Calculated properties

[DFT (LDA)] Al4Ir6TaV [I4/mmm]: mean atomic volume = 13.5 Å³/atom
[DFT (LDA)] GeSi8C [R3m]: mean density of states in a window of roughly ±0.2 eV centred on E_F = 0.076 states/eV per atom
[SCAN] Hf3VC2N2 [P4mm] (remark: doubtful: the run may have ended in a false, metastable or unconverged electronic or spin state): net magnetic moment μ = 0.00 μ_B/atom
[DFT-HSE06] BaTiAs2 [P63/mmc], +3.6% biaxial strain in the (0001) plane: energy relative to the unstrained structure = 19.71 meV per atom, average in-plane stress (tensile positive) = 3.392 GPa
[DFT-PBEsol] AgAlSe2 (silver aluminium diselenide) [P-4m2]: mean atomic volume = 24.1 Å³/atom; vs measured: AgAlSe2 (I-42d): volume 23.83 Å³/atom (diffraction)
[DFT-HSE06] GaKS4Sn [I-4]: ΔE_f = -0.83 eV atom⁻¹
[DFT-r2SCAN] ZnTiN2 (zinc titanium nitride) [I-42d]: lowest Γ-point phonon frequency excluding acoustic modes (imaginary reported as negative) = 158.1 1/cm, directionally averaged lattice thermal conductivity κ_L at room temperature = 27.39 W/mK, c-axis lattice thermal conductivity at room temperature = 29.61 W/mK, average lattice thermal conductivity of the isotopically pure crystal at room temperature = 28.52 W/mK
[DFT-r2SCAN] Y2Zn3Al [Cm]: mean density of states in a window of roughly ±0.2 eV centred on E_F = 0.480 states/eV per atom, Drude plasma energy ħω_p averaged over directions = 3.431 eV, ρ_0λ averaged over transport directions = 19.48 10⁻¹⁶ Ω m²
[DFT-HSE06] BrF3Sn2 [Cmcm]: computed bandgap = 3.46 eV
[TM] Cl6RuZr [P31m]: computed direct gap E_g,dir = 1.648 eV
[PBEsol+DMFT] V2S5 [C2/c]: largest persistent d-electron local moment in the paramagnet = 1.955 μB, maximum short-time (τ = 0) d-shell moment = 2.421 μB
[SCAN+rVV10] AlB3Sb4 [R3m]: mean density of states in a window of roughly ±0.2 eV centred on E_F = 0.100 states/eV per atom
[DFT-HSE06] BaIrF6 (barium hexafluoroiridate(IV)) [R-3m], biaxially strained by +1.5% in the (11-20) plane: computed bandgap = 2.05 eV
[optPBE-vdW] LiAlS2 (lithium aluminum disulfide) [I-42d]: mean atomic volume = 20.1 Å³/atom
[DFT-r2SCAN] Li2ScGaSe4 [I-4]: mean atomic volume = 25.0 Å³/atom
[SOGGA] Al2Co3Ge2 [Immm], biaxially strained by -0.5% in the (100) plane: mean density of states in a window of roughly ±0.2 eV centred on E_F = 0.484 states/eV per atom
[DFT-r2SCAN] AgBa2Cu3 [Cm]: mean density of states in a window of roughly ±0.4 eV centred on E_F = 0.431 states/eV per atom, highest phonon frequency at q = 0 for the cell used in the calculation = 161.6 1/cm, mixing enthalpy with respect to P6/mmm BaAg2 and P6/mmm BaCu2 = 10.26 meV per atom
[DFT-PBEsol] Ca4PNBr2 [P2/m]: ΔE_f = -1.54 eV atom⁻¹
[vdW-DF2] K4ZnSb2 [R-3m] (remark: without LO-TO splitting): highest phonon wavenumber at q = 0 (without LO–TO splitting) = 244 1/cm
[HSE06+BSE] AlBN4Sc2 [P3m1]: lowest direct exciton binding energy = 0.372 eV, lowest dipole-allowed exciton energy = 3.462 eV, BSE refractive index at 589 nm = 2.570
[DFT-r2SCAN] AlCo3Pt2 [P2/m], with the lattice vectors of FeCo3Pt2: computed bandgap = 0.00 eV
[DFT-PBEsol] BeCd2Se3 [Cc]: lowest Γ-point phonon frequency excluding acoustic modes (imaginary reported as negative) = 41.38 1/cm
[PET-MAD-S 1.6 (machine-learned potential)] Ba2GeIn3 [R-3m]: ΔE_f = -0.54 eV atom⁻¹
[BEEF-vdW] As4HfPt4Ti2 [I-42m] (remark: doubtful: it includes the strain energy of another functional's geometry): ΔE_f = -0.65 eV atom⁻¹
[r2SCAN+SOC] MgNScV2 [P4/mmm]: mean density of states in a window of roughly ±0.2 eV centred on E_F = 0.781 states/eV per atom
[HISS] chalcopyrite lithium gallium diselenide: computed bandgap = 3.60 eV; vs measured: band gap 3.4 eV (powder, optical band gap)
[CHGNet 0.3.0 (machine-learned potential)] SrCu2O2 [I41/amd], -1.6% uniaxial strain along [110]: mean atomic volume = 14.9 Å³/atom
[DFT-HSE06] Au2InPdSb [P3m1]: lowest Γ-point phonon frequency excluding acoustic modes (imaginary reported as negative) = 44.98 1/cm
[DFT-PBEsol] ordered Ba0.5Ca0.5N2 [C2], biaxially strained by -1% in the (001) plane: computed bandgap = 0.00 eV
[DFT-r2SCAN] hafnium lead carbide MAX phase, biaxially strained by -1.5% in the (0001) plane: mean atomic volume = 17.6 Å³/atom
[SCAN+rVV10] ZnTe (zinc telluride): computed bandgap = 1.66 eV; vs measured: band gap 2.28 eV (zincblende, 300 K)
[DFT-HSE06] Ir3Ni [Pm-3m] (remark: doubtful): mean density of states in a window of roughly ±0.2 eV centred on E_F = 0.561 states/eV per atom